[r²SCAN-L] orthorhombic Ga2MnWO8 (Cmmm, orthorhombic): largest single-site spin moment (m_max) = 2.661 Bohr magnetons
[DFT-PBEsol] monoclinic K2Y4Cu4Se9 (C2/m, monoclinic), neutral native Se interstitial, 38-atom cell, from the pure elements (remark: doubtful: it relaxed to a cell whose proportions differ from the given one's by over 8%): formation enthalpy = 0.57 eV
[DFT (r2SCAN)] A15 Mo3Pt (Pm-3n), Sn substituting for Pt, 1 in 8: a = 5.004 Å, average distance from the impurity site to the 12 nearest atoms = 2.830 Å, change in cell volume per atom = 0.825 %
[AM05+U] defect antifluorite Li6CoO4, N incorporated on the O sublattice, 1 in 16: net spin magnetisation per cell = 13 Bohr magnetons, largest single-site spin moment (m_max) = 2.827 Bohr magnetons
[DFT (LDA)] YbIn3, (111) surface slab, about 8 Å thick, with Pb for the outermost In: calculated band gap Eg = 0.00 eV
[DFT-PBEsol] monoclinic NbVSn2S6Se2 (Cm, monoclinic): mean atomic volume = 22.5 A^3/atom
[r²SCAN+SOC] Y4AuCu2Zn (R-3m), (10-10) surface, 5.7 Å film: work function = 3.25 eV
[hybrid DFT (HSE06)] orthorhombic In5As2Sb3(010) surface (Imm2, orthorhombic), 11.2 Å film: calculated minimum direct energy gap = 0.950 eV [expt.: bulk InAs0.4Sb0.6 (alloy, F-43m): optical gap 0.1 eV (298 K, approximate composition of gap minimum; may be raised by Moss-Burstein shift, optical absorption)]
[r²SCAN+rVV10] orthorhombic Co3Cu2Al8(110) surface (Cmmm, orthorhombic), 19.6 Å film: surface energy γ = 1.72 J/m^2
[vdW-DF-C09] monoclinic SnZnGe2O6(010) surface (C2/c, monoclinic), 10.2 Å film (remark: doubtful: it includes the strain energy of another functional's geometry): surface energy γ = 0.40 J/m^2
[DFT (LDA)] cubic Mg2LaAg (F-43m, cubic): N(E) within ~0.4 eV of EF = 0.619 states/eV per atom
[DFT-PBEsol] hexagonal Hf3Cu2Zn3 (P-62m, hexagonal), Fe incorporated on the Cu sublattice, 1 in 6: N(E) within ~0.4 eV of EF = 0.726 states/eV per atom
[hybrid DFT (HSE06)] monoclinic SrAg2Te2(001) surface (C2/c, monoclinic), 10.1 Å film: calculated band gap Eg = 2.32 eV
[DFT (r2SCAN)] monoclinic CaZnAl (C2/m, monoclinic), Mg incorporated on the Zn sublattice, 1 in 12: substitution energy E_sub = 0.42 eV
[SOGGA] rhombohedral Sc2IrNi3 (R-3m, rhombohedral): N(E) within ~0.4 eV of EF = 0.888 states/eV per atom
[PET-OMAD-S (machine-learned potential)] Y2Rh2Zn (C2/c): ΔHf = -0.72 eV/atom
[vdW-DF2] tetragonal HfPt8(100) surface (I4/mmm, tetragonal), 16.8 Å film (remark: doubtful: it includes the strain energy of another functional's geometry): surface energy γ = 1.41 J/m^2
[DFT (LDA)] fcc palladium(311) surface, 10.5 Å film (remark: doubtful: it includes the strain energy of another functional's geometry): surface energy γ = 2.21 J/m^2 [expt.: Pd (fcc, Fm-3m): mean surface energy 2.1 J/m²]
[TM] rhombohedral RbNaTlBi(11-20) surface (R3m, rhombohedral), 5.3 Å film (remark: doubtful: it includes the strain energy of another functional's geometry): surface energy γ = 0.28 J/m^2
[r²SCAN+D3(BJ)-ATM] tetragonal Mg4PtCu(100) surface (I422, tetragonal), 6.4 Å film: surface energy γ = 1.37 J/m^2
[DFT-PBEsol] Mg2Ag2In, (100) film, about 8 Å thick (on the ordered crystal's own axes), with Au for the outermost Ag: mean nearest-neighbor separation = 2.750 Å, thickness d from the bottommost to the topmost atom = 6.050 Å, nearest-neighbor distance between a substituted site and the rest of the film = 2.727 Å
[r²SCAN+rVV10] La3Ru2Zn9 (C2/m), neutral Ru-on-La antisite (17-fold site), 28-atom cell, from the pure elements: formation enthalpy = 2.86 eV
[DFT-PBEsol] cubic Fr2TlRhF6 (Fm-3m, cubic), Zn incorporated on the Tl sublattice, 1 in 4 (remark: doubtful: the moment doesn't fit the electron count, so bands are partly filled on this k-mesh): net spin magnetisation per cell = 0.741 Bohr magnetons, largest single-site spin moment (m_max) = 0.298 Bohr magnetons
[DFT-PBEsol] Hf2PtS3Se3, neutral S vacancy (site 1 of 3) in a sheet, 27-atom cell (remark: doubtful): calculated widest band gap in the vicinity of the Fermi level = 0.279 eV
[DFT (r2SCAN)] Pd2Si (P4/nmm), Ge substituting for Si, 1 in 8: substitution energy E_sub = 0.43 eV
[PET-OMat-S (machine-learned potential)] monoclinic Nb5Ru (C2/m, monoclinic), Ta incorporated on the Nb sublattice (site 1 of 3), 1 in 20: substitution energy E_sub = -0.15 eV
[PBEsol+D3] Ca2AlSi (Amm2), (010) surface, 19.9 Å film: N(E) within ~0.2 eV of EF = 0.443 states/eV per atom
[optB88-vdW] rhombohedral La2Ir3Ga (R-3m, rhombohedral), neutral La vacancy, 24-atom cell: N(E) within ~0.4 eV of EF = 0.571 states/eV per atom
[vdW-DF-C09] orthorhombic YRuO3(100) surface (Pnma, orthorhombic), 5.8 Å film (remark: doubtful: the gap is so narrow that the bands may be crossed or inverted): calculated band gap Eg = 0.10 eV [expt.: bulk YRuO3 (Pnma): band gap 0.07 eV (temperature dependence of resistivity)]
[DFT (r2SCAN)] tetragonal hafnium monosulfide (HfS) (I4_1md, tetragonal), (110) face, 8.3 Å film: CBM depth below vacuum = 2.76 eV
[DFT (r2SCAN)] rhombohedral Ni6Ga8Al(10-11) surface (R-3, rhombohedral), 11.1 Å film: surface energy γ = 1.76 J/m^2
[HSE06+D3(BJ)] BiTeO3I (P21/c): calculated widest band gap in the vicinity of the Fermi level = 3.307 eV, calculated energy gap between occupied and unoccupied states = 3.307 eV